{"compound": "EuCo2Si2", "space_group": "I4/mmm", "system": "(101) surface, 7.3 Å thick film", "method": "PBE", "largest spin moment on one atom [μB]": 6.490}
{"compound": "chromium silicon telluride", "space_group": "R-3", "expt.": "ordered moment = 2.86 μB (layered rhombohedral, single crystal, for Cr, 2 K, dc magnetization)", "method": "r2SCAN", "largest spin moment on one atom [μB]": 3.023}
{"compound": "2H-molybdenum disulfide", "system": "neutral antisite Mo on the S sublattice, 24-atom simulation cell", "method": "rev-vdW-DF2", "largest spin moment on one atom [μB]": 1.642}
{"compound": "vanadium dioxide", "space_group": "Pnma", "system": "(010) surface, 5.8 Å thick film", "method": "PBE", "largest spin moment on one atom [μB]": 1.044}